First-principles data

Lu₂TiO₅ [Pnma]
functional: DFT-HSE06
calculated minimum direct energy gap: 5.25 eV
calculated band gap including spin-orbit coupling: 5.02 eV

Zn₂In₂Se₅ [R3m]
functional: DFT-HSE06
calculated minimum direct energy gap: 0.54 eV
calculated band gap including spin-orbit coupling: 0.41 eV
calculated smallest direct gap including spin–orbit coupling (SOC): 0.41 eV

PdGa₂Br₆Cl₂ [C2/m]
functional: r²SCAN+rVV10
calculated minimum direct energy gap: 1.73 eV

C₁₃H₁₄O₃ [P1̄]
functional: DFT-HSE06
calculated minimum direct energy gap: 4.15 eV
calculated band gap including spin-orbit coupling: 4.13 eV

NaTl₂US₄ [P2/m]
functional: DFT-HSE06
calculated minimum direct energy gap: 1.57 eV

C₁₀H₁₆Cu₃N₁₀Zn [P1̄]
functional: r²SCAN+rVV10
calculated minimum direct energy gap: 1.86 eV

Ba₂NbO₃N [Cmcm]
functional: DFT-HSE06
calculated minimum direct energy gap: 1.51 eV
calculated band gap including spin-orbit coupling: 1.51 eV

RbMn2Cl5 [Cmcm]
functional: DFT-HSE06
calculated minimum direct energy gap: 5.18 eV

C₇H₁₁N₃O₃ [P1̄]
functional: r²SCAN+rVV10
calculated minimum direct energy gap: 2.70 eV

K₄RaU₃O₁₂ [R3̄m]
functional: DFT-r2SCAN
calculated minimum direct energy gap: 2.40 eV
calculated band gap including spin-orbit coupling: 1.75 eV

Pr₅Ta₂O₁₂ [C2/m]
functional: DFT-HSE06
remark: 4f levels left out
calculated minimum direct energy gap: 1.69 eV

Sr₂TeS [R3̄m]
functional: DFT-HSE06
calculated minimum direct energy gap: 3.10 eV
calculated band gap including spin-orbit coupling: 2.15 eV
calculated smallest direct gap including spin–orbit coupling (SOC): 3.00 eV

RbLiHg₂Br₆ [P1]
functional: r²SCAN+rVV10
calculated minimum direct energy gap: 2.09 eV
calculated band gap including spin-orbit coupling: 2.00 eV

Tl₂UO₂Cl₄ [C2/m]
functional: DFT-HSE06
calculated minimum direct energy gap: 3.53 eV
calculated band gap including spin-orbit coupling: 3.19 eV
calculated smallest direct gap including spin–orbit coupling (SOC): 3.23 eV

spinel nickel germanate
functional: DFT-HSE06
calculated minimum direct energy gap: 3.91 eV

Na₂CmF₆ [P3̄]
functional: DFT-HSE06
calculated minimum direct energy gap: 2.17 eV
calculated band gap including spin-orbit coupling: 2.03 eV

RbAgCeF₆ [P312]
functional: DFT-HSE06
calculated minimum direct energy gap: 3.03 eV
calculated band gap including spin-orbit coupling: 2.86 eV
calculated smallest direct gap including spin–orbit coupling (SOC): 2.86 eV

Tl₂CdSe₄ [I4̄]
functional: r²SCAN+rVV10
calculated minimum direct energy gap: 0.48 eV
calculated band gap including spin-orbit coupling: 0.37 eV
measured: band gap = 0.84 eV (thiogallate type)

LiTlPbF₄ [P2₁/m]
functional: DFT-HSE06
calculated minimum direct energy gap: 5.47 eV
calculated band gap including spin-orbit coupling: 5.08 eV
calculated smallest direct gap including spin–orbit coupling (SOC): 5.22 eV

orthorhombic perovskite dysprosium cobaltite
functional: DFT-HSE06
remark: 4f levels left out
calculated minimum direct energy gap: 3.17 eV

K3NaPa2Se6 [C2/m]
functional: DFT-HSE06
calculated minimum direct energy gap: 2.12 eV

Fr2KSbI6 [Fm-3m]
functional: r²SCAN+rVV10
calculated minimum direct energy gap: 2.62 eV
calculated band gap including spin-orbit coupling: 2.41 eV
calculated smallest direct gap including spin–orbit coupling (SOC): 2.41 eV

In₃ZrCl₇ [Cm]
functional: DFT-HSE06
calculated minimum direct energy gap: 2.57 eV
calculated band gap including spin-orbit coupling: 2.52 eV

C₁₁H₁₀N₄O₃ [P1̄]
functional: DFT-HSE06
calculated minimum direct energy gap: 3.78 eV
calculated band gap including spin-orbit coupling: 3.77 eV

AcMgGeI [R-3m]
functional: DFT-HSE06
calculated minimum direct energy gap: 1.50 eV
calculated band gap including spin-orbit coupling: 1.28 eV
calculated smallest direct gap including spin–orbit coupling (SOC): 1.50 eV

NaCuZrS₃ [Cmcm]
functional: DFT-HSE06
calculated minimum direct energy gap: 1.43 eV
calculated band gap including spin-orbit coupling: 1.40 eV
measured: band gap = 1.4 eV (powder, diffuse reflectance)

Na₃Sc₃SnO₈ [R3̄m]
functional: DFT-HSE06
calculated minimum direct energy gap: 5.15 eV
calculated band gap including spin-orbit coupling: 5.04 eV
calculated smallest direct gap including spin–orbit coupling (SOC): 5.14 eV

Tb₃FeAlS₇ [P6₃]
functional: DFT-HSE06
remark: 4f levels left out
calculated minimum direct energy gap: 2.79 eV

Fr2KNbTe4 [I-42m]
functional: r²SCAN+rVV10
calculated minimum direct energy gap: 1.41 eV
calculated band gap including spin-orbit coupling: 1.28 eV
calculated smallest direct gap including spin–orbit coupling (SOC): 1.28 eV

BaNb(BO3)2 [R-3]
functional: DFT-HSE06
calculated minimum direct energy gap: 1.88 eV

Sr₃V₂H₂O₅ [Immm]
functional: DFT-HSE06
calculated minimum direct energy gap: 2.73 eV

MnZrSe₃ [P2₁/m]
functional: DFT-HSE06
calculated minimum direct energy gap: 0.93 eV